First-principles data

tetragonal HfPt5Sn in P4/mmm by r²SCAN -> mean atomic volume 17 A^3/atom
rock-salt scandium phosphide in Fm-3m by r²SCAN -> mean atomic volume 19 A^3/atom [observed: volume = 18.74 Å³/atom (diffraction)]
orthorhombic Ga8Pd3Sm3 in Immm by r²SCAN -> mean atomic volume 18 A^3/atom
rock-salt barium telluride by PBE0 -> mean atomic volume 44 A^3/atom [observed: volume = 42.62 Å³/atom (diffraction)]
monoclinic nitrogen dioxide in P2_1 by r2SCAN+rVV10 -> mean atomic volume 12 A^3/atom [observed: NO2 (P21/c): volume = 13.54 Å³/atom (228 K, diffraction)]
Li2Ca6Mg3ZrS12 in C2 by r2SCAN+rVV10 -> mean atomic volume 22 A^3/atom
orthorhombic BeCd2O3 in Cmc2_1 by r²SCAN -> mean atomic volume 12 A^3/atom
tetragonal PRa2 in I-42d by r2SCAN+D4 -> mean atomic volume 44 A^3/atom
monoclinic Cs2Cu2GeS6Ti in C2 by r2SCAN+rVV10 -> mean atomic volume 26 A^3/atom
Ba2CdHfO5 in Ima2 by r²SCAN -> mean atomic volume 17 A^3/atom
rhombohedral Bi2CaTe4 in R-3m by r2SCAN+rVV10 -> mean atomic volume 34 A^3/atom
hexagonal Cu3Ir in P6_3/mcm by r²SCAN -> mean atomic volume 12 A^3/atom